Crystal & Symmetry & System & expt. & Functional & Result \\
\hline
CuF$_{5}$Sr & C2/c, No. 15 & - & - & DFT-HSE06 & heat of formation -2.61 eV/atom \\
NbO$_{6}$OsRb$_{2}$ & R$\bar{3}$m, No. 166 & - & - & DFT-r2SCAN & crystallographic density D$_{x}$ 6.41 g/cm3; cohesive energy per atom 5.33 eV/atom \\
CeCs$_{2}$O$_{3}$ & Cmc2$_{1}$, No. 36 & - & - & DFT-HSE06 & calculated band gap E$_{g}$ 4.00 eV \\
MnO$_{4}$Ti & Cmmm, No. 65 & - & - & r2SCAN+U & V/N 9.9 Å^3/atom \\
Be$_{2}$C$_{2}$Hf & P$\bar{3}$m1, No. 164 & - & - & DFT-r2SCAN & V/N 9.2 Å^3/atom \\
Cs2AgScBr6 & Fm-3m & - & - & r2SCAN+rVV10 & V/N 32.5 Å^3/atom \\
BaO$_{6}$Os$_{2}$ & C2/m, No. 12 & - & - & DFT-r2SCAN & heat of formation -1.65 eV/atom \\
Al$_{2}$Cu$_{2}$Se$_{5}$Zn & C222, No. 21 & - & - & DFT-HSE06 & calculated direct gap E$_{g}$^dir 1.98 eV \\
SrBr$_{2}$·2H$_{2}$O & C2/m, No. 12 & - & - & r2SCAN+rVV10 & total magnetic moment per atom 0.00 μ_B/atom \\
AlAu$_{2}$Ga & P2$_{1}$/m, No. 11 & - & - & DFT-r2SCAN & bulk modulus B 110 GPa \\
As$_{4}$KNi$_{2}$ & I4/mmm, No. 139 & - & - & DFT-PBE & total magnetic moment per atom 0.00 μ_B/atom \\
WBrCl2 & Cmcm & - & - & r2SCAN+U+rVV10 & V/N 26.8 Å^3/atom \\
Al$_{8}$Cr & P$\bar{3}$1m, No. 162 & - & - & DFT-r2SCAN & V/N 15.5 Å^3/atom \\
Cs$_{2}$F$_{6}$NaNb & Fm$\bar{3}$m, No. 225 & - & - & DFT-HSE06 & calculated direct gap E$_{g}$^dir 2.31 eV \\
CNb$_{2}$Ni & P6$_{3}$/mmc, No. 194 & - & - & DFT-r2SCAN & V/N 13.4 Å^3/atom \\
Ba2Mg17 & R-3m & - & - & DFT-PBE & total magnetic moment per atom 0.00 μ_B/atom \\
AgO$_{2}$Rb$_{3}$ & Ibam, No. 72 & - & - & DFT-r2SCAN & calculated band gap E$_{g}$ 1.89 eV \\
Fe8Ge3O16 & Cm & - & - & r2SCAN+U & heat of formation -1.70 eV/atom \\
cubic Cs$_{2}$I$_{6}$Ti & - & temperature: 300, carriers: electrons, doping: 19 & optical gap 1.02 eV (powder, indirect optical onset) & DFT-r2SCAN & calculated E$_{gap}$ with SO coupling 1.64 eV \\
SiS2OF6 & P1 & - & - & r2SCAN+D4, averaged at 300 K & mean hole effective mass m$_{h}$* 10.26 m_0 \\
H$_{3}$LuO$_{3}$ & P1, No. 1 & - & - & r2SCAN+D4 & heat of formation -2.06 eV/atom \\
I$_{3}$V & P$\bar{1}$, No. 2 & - & - & a test of r2SCAN+U+rVV10's magnetic order (no splitting calculated) & average altermagnetic spin splitting (HSE06) 0.000 eV \\
Pb2CoWO6 & R3 & - & - & DFT-PBE & crystallographic density D$_{x}$ 9.56 g/cm3; energy relative to competing phases 128 meV per atom; cohesive energy per atom 5.25 eV/atom \\
Br$_{6}$InNa$_{2}$Sc & Cmc2$_{1}$, No. 36 & - & - & r2SCAN+rVV10 & total magnetic moment per atom 0.00 μ_B/atom \\